Task: estimate the the RPA on formation and cohesion (on r²SCAN's orbitals) result for Ta6Si5 [Ibam].
Answer: cohesive energy in the random-phase approximation 6.90 eV per atom and ACFDT-RPA formation energy -0.47 eV per atom

Q: What does the RPA on formation and cohesion (on r²SCAN's orbitals) give for Sr7Hf(BO3)6 [R-3]?
A: The cohesive energy in the random-phase approximation is 6.13 eV per atom and the ACFDT-RPA formation energy is -3.17 eV per atom.

Task: estimate the the RPA on formation and cohesion (on r²SCAN's orbitals) result for chalcopyrite MgSiP2.
Answer: cohesive energy in the random-phase approximation 3.67 eV per atom and ACFDT-RPA formation energy -0.54 eV per atom

Q: What does the RPA on formation and cohesion (on r²SCAN's orbitals) give for Li4B2O5 [C2/c]?
A: The cohesive energy in the random-phase approximation is 5.13 eV per atom and the ACFDT-RPA formation energy is -2.479 eV per atom.

Q: What does the RPA on formation and cohesion (on r²SCAN's orbitals) give for MnGaGe [P4/nmm]?
A: The cohesive energy in the random-phase approximation is 3.16 eV per atom.

Task: estimate the the RPA on formation and cohesion (on r²SCAN's orbitals) result for Hf2CSb [P63/mmc].
Answer: cohesive energy in the random-phase approximation 6.45 eV per atom and ACFDT-RPA formation energy -0.817 eV per atom

Task: estimate the the RPA on formation and cohesion (on r²SCAN's orbitals) result for MgSO4 [Pnma].
Answer: cohesive energy in the random-phase approximation 4.44 eV per atom and ACFDT-RPA formation energy -2.12 eV per atom
In experiments on it, the formation enthalpy is -1290 kJ/mol (powder, 298.15 K, HCl solution calorimetry by Ko and Daut). In experiments on MgSO4 (phase not stated), the cohesive energy is 2708.1 kJ/mol (298.15 K, atomisation enthalpy at 298 K).

Task: estimate the the RPA on formation and cohesion (on r²SCAN's orbitals) result for Sc3RuC4 [Immm].
Answer: cohesive energy in the random-phase approximation 6.42 eV per atom and ACFDT-RPA formation energy -0.571 eV per atom